HfSi2 (space group P6422), on the lattice of TaSi2 / DFT-PBEsol / resistivity from phonons at 300 K (in the basal plane) 11.45 μΩ cm / resistivity from phonons at 300 K (along c) 15.21 μΩ cm / electron-phonon coupling constant λ 0.343 / electrons' mean free path at 300 K 10.39 nm [lab value: unstrained HfSi2 (Cmcm): resistivity = 50 μΩ cm (295 K), resistivity = 45 μΩ cm (single crystal, high-purity bulk)]
GaAgPdBa (space group No. 160) / HSE12s / volume 25.5 Å³ per atom